First-principles data

Crystal, Symmetry, Case, Functional, Remark, Result, expt.
ω-titanium, -, at 3 GPa, PET-OMAD-S (machine-learned potential), without LO-TO splitting, top zone-centre optical mode 211 cm⁻¹, -
K2NiF4-type caesium tetrachlorocadmate, I4/mmm, -, PET-OMat-S (machine-learned potential), -, volume 35.5 Å^3/atom, volume = 33.36 Å³/atom (diffraction)
TiSiC2, P-4m2, -, PBEsol on HSE06 bands + SOC, -, "c-axis component of the electron mobility tensor at 300 K 1299 cm² V⁻¹ s⁻¹; hole mobility at 300 K averaged over x, y and z 178.0 cm² V⁻¹ s⁻¹; mobility of holes parallel to the basal plane at T = 300 K 108.8 cm² V⁻¹ s⁻¹; hole mobility parallel to c at T = 300 K 316.3 cm² V⁻¹ s⁻¹; mean μ_p within the strained plane at T = 300 K 212.6 cm² V⁻¹ s⁻¹; out-of-plane hole mobility at 300 K (normal to the strain plane) 108.8 cm² V⁻¹ s⁻¹", -
MoHfC, P3m1, -, PBEsol, -, "density of states within about 0.2 eV of the Fermi energy 0.676 states/eV per atom; ⟨v_F⟩ 2.202 10⁵ m/s; polarization-averaged intraband plasma energy 2.462 eV; basal-plane Drude plasma energy ħω_p 2.560 eV; intraband plasma frequency ω_p (E ∥ c) 2.256 eV; bulk resistivity × MFP, directional mean 18.39 10⁻¹⁶ Ω m²", -